DFT results

formula  symmetry  case  theory  remark  highest Γ-point phonon frequency [1/cm]  measured
Al4ZrTiO10  Amm2  -  MACE-MPA-0 (machine-learned potential)  without LO-TO splitting  837  -
Sn3Si2Ge  Imm2, #44  ε_biax = -1.5% in the (001) plane  r2SCAN  without LO-TO splitting  393  -
3R-Lu2CCl2  -  P = 1.5 GPa  r²SCAN+D3(BJ)  without LO-TO splitting  568  -
K2AgSbO4  I-4, #82  ε_biax = +1% in the (001) plane  r2SCAN  without LO-TO splitting  695  -
MgZn4S3Te2  Imm2, #44  in the CdZn4S3Te2 lattice  PBEsol  without LO-TO splitting  345  -
antifluorite dimagnesium carbide  -  ε_biax = +1.5% in the (001) plane  HSE06  without LO-TO splitting  395  -
LiZrRuAs  F-43m, #216  -  SevenNet-0+D3(BJ) (machine-learned potential)  without LO-TO splitting  343  -
Au2AgSn  P4/mmm, #123  -  PBEsol  without LO-TO splitting  155  -
La2CdSi  Fm-3m, #225  -  BLYP  without LO-TO splitting  168  -
TiRh2NiB  P4/mmm, #123  -  MACE-MPA-0 (machine-learned potential)  without LO-TO splitting  614  -
K2Na2TiTe4  C222, #21  ε_biax = -1% in the (100) plane  HSE06  without LO-TO splitting  292  -
K2GaH5  P4/mmm  -  PBEsol+D3(BJ)  without LO-TO splitting  1484  -
Zr2TiPd2In3  Amm2, #38  -  PET-OMat-S (machine-learned potential)  without LO-TO splitting  193  -
Cd6HfO8  Fm-3m, #225  in the Ca6HfO8 lattice  r2SCAN  without LO-TO splitting  590  -
Ni2Ga2Al  P-3m1, #164  ε_biax = +1% in the (0001) plane  PBEsol  without LO-TO splitting  346  -
Hf2MoAg  P4/mmm, #123  -  LDA  without LO-TO splitting  203  -
CaNiAsN  P4/nmm, #129  -  HSE06  without LO-TO splitting  819  -
AlRuGa  Pmmm  -  HSE06  without LO-TO splitting  375  -
SrSnF6  R-3, #148  -  PBEsol  without LO-TO splitting  565  -
WRu2Si  P4/mmm, #123  -  LDA  without LO-TO splitting  358  -
CaSiTeO6  P-6c2, #188  -  r²SCAN+D3(BJ)-ATM  without LO-TO splitting  832  -
In5Al2P4As3  R3m  -  r2SCAN  without LO-TO splitting  436  -
NbRhCo4  F-43m  -  PBEsol  without LO-TO splitting  383  -
KF2  I4/mmm, #139  -  PET-OMat-S (machine-learned potential)  without LO-TO splitting  441  -
BaCa2F6  Immm, #71  -  PBEsol  without LO-TO splitting  365  -
ordered GaP0.8Sb0.2  R3m, #160  -  GFN1-xTB (tight binding)  without LO-TO splitting  343  -
NaCl-type barium oxide  -  [001]–[110] shear strain: +4.5%  PBEsol  without LO-TO splitting  79  unstrained BaO (Fm-3m): highest zone-centre phonon = 146 cm⁻¹ (infrared TO mode)
BiPS2I2  Pm, #6  -  rVV10  without LO-TO splitting  394  -
RbLiCaTe2  I-4m2  -  PBEsol  without LO-TO splitting  277  -
InAl4PAs4  R3m  +1% biaxial strain in the (0001) plane  r2SCAN  without LO-TO splitting  435  -
HfSnSe2Te2  C2/m, #12  ε_biax = +2% in the (100) plane  rVV10  without LO-TO splitting  173  -
Ir2In2B  Immm, #71  -  PBEsol  without LO-TO splitting  626  -